LaAuCuPt intermetallic (Cmc21, #36) | AM05 | DOS near EF (about ±0.4 eV): 0.398 states/eV per atom
potassium titanium tantalum oxide K3TiTa2O9 (P-3m1, #164), neutral O_{i}, 30-atom host supercell, chemical potentials taken from the elemental phases | GGA-PBEsol | defect formation energy: 1.11 eV
Ru3AuAl4 (Pmmm) | r2SCAN+rVV10 | DOS near EF (about ±0.4 eV): 0.239 states/eV per atom
L12 Fe3Pt | DFT-LDA | DOS near EF (about ±0.4 eV): 1.325 states/eV per atom | degree of spin polarisation around EF: -32.97 % | maximum site-projected spin moment: 2.551 μB; vs measured: ordered moment 2.7 μB (for Fe)
palladium bismuth selenide Pd4BiSe (C2/m, #12), Mn_{Pd} (next to 1 Bi, 7 Pd and 3 Se), substituted fraction x = 1/16 | HSE06 hybrid DFT | total magnetic moment per cell: 4.035 μB | maximum site-projected spin moment: 4.414 μB
Pt3AgGa2 intermetallic (P4/mmm, #123) | GGA-PBEsol | lowest q = 0 optical phonon frequency ν_opt (minus sign if imaginary): 29.83 cm-1
Ti3NbN (Pm-3m), neutral N vacancy, 35-atom cell, from the pure elements | optB88-vdW (remark: doubtful: it includes the strain energy of another functional's geometry) | defect formation energy: 4.60 eV
(010) Hf6CN5 surface (Cmmm, #65), 13.6-Å-thick slab | r2SCAN+rVV10+SOC (remark: doubtful: it includes the strain energy of another functional's geometry) | surface energy γ: 1.82 J/m^2